According to HSE06, Ra2US4 (space group Pbam) has a computed energy gap of 2.55 eV.
At the HSE06 level, F6KLi2Tl (space group R3) shows a computed energy gap of 4.92 eV.
According to HSE06, C15H17N3O5 (space group P21) has a computed energy gap of 5.37 eV.
At the HSE06 level, CuOPTh (space group P4/nmm) shows a computed energy gap of 0.00 eV.
According to r²SCAN, Cl2GdO2Y (space group P4mm) has a computed energy gap of 4.76 eV.
At the HSE06 level, Cd2F9MnTl3 (space group P-3m1) shows a computed energy gap of 3.51 eV.
According to r2SCAN+U+rVV10, C3H9Cl3MnN2O2 (space group Pca21) has a computed energy gap of 4.17 eV.
At the r²SCAN level, As2CaMg2Pd2 (space group R-3m) shows a computed energy gap of 0.00 eV.
At the HSE06 level, Cs2I4KRb (space group P2/m) shows a computed energy gap of 4.93 eV.
At the HSE06 level, C3K4O11U (space group C2/c) shows a computed energy gap of 4.26 eV.
According to r²SCAN, Y2AuGa3 (space group Cm) has a computed energy gap of 0.00 eV.
According to HSE06, ordered CeBr2.5Cl0.5 (space group Pm) has a computed energy gap of 4.38 eV.
According to HSE06, AuScSnTe3 (space group Cmcm) has a computed energy gap of 0.00 eV.
At the HSE06 level, AuGe13PSi17 (space group P1) shows a computed energy gap of 0.00 eV.
At the r²SCAN level, EuRhH5 (space group P212121) shows a computed energy gap of 0.00 eV.
According to r²SCAN, Ti6Sn5 (space group P63/mmc) has a computed energy gap of 0.00 eV. Experimentally, it has a band gap of 0 eV (a metal, no gap).
At the r²SCAN level, AgAl3Zr2 (space group R-3m) shows a computed energy gap of 0.00 eV.
According to HSE06, Br6GaPaRb (space group P-31c) has a computed energy gap of 3.40 eV.
At the HSE06 level, O5Pu2S2Ti2 (space group I4/mmm) shows a computed energy gap of 0.23 eV.
According to HSE06, Br3I3Na8O (space group R-3m) has a computed energy gap of 3.92 eV.
At the r²SCAN level, GaMgZn (space group P-6m2) shows a computed energy gap of 0.00 eV.
At the HSE06 level, lithium chromium oxide (space group Fd-3m) shows a computed energy gap of 4.96 eV.
According to HSE06, Cl8NaTlV2 (space group R-3) has a computed energy gap of 3.46 eV.
At the HSE06 level, Zn(H2PO4)2·2H2O (space group P21/c) shows a computed energy gap of 7.05 eV.
According to HSE06, KNaBi2Cl8 (space group P2/m) has a computed energy gap of 3.35 eV.
At the r²SCAN level, Cu6GaZn3 (space group P21/m) shows a computed energy gap of 0.00 eV.
At the r²SCAN level, RbPaTiO5 (space group C2/c) shows a computed energy gap of 3.66 eV.
According to r²SCAN, La3Sc (space group C2/m) has a computed energy gap of 0.00 eV.
According to HSE06, O12Rb2SnTe3 (space group R-3m) has a computed energy gap of 2.79 eV.
According to HSE06, Pb2Se3Sn (space group Immm) has a computed energy gap of 0.24 eV. Measurements on Pb2Se3Sn (alloy, Fm-3m) find a band gap of 0.1 eV (film, doped, 2 K, infrared Landau-level magneto-spectroscopy).
At the HSE06 level, AsBCrO (space group Pmc21) shows a computed energy gap of 0.00 eV.
According to r²SCAN, Mg2Pt9Zr (space group P4/mmm) has a computed energy gap of 0.00 eV.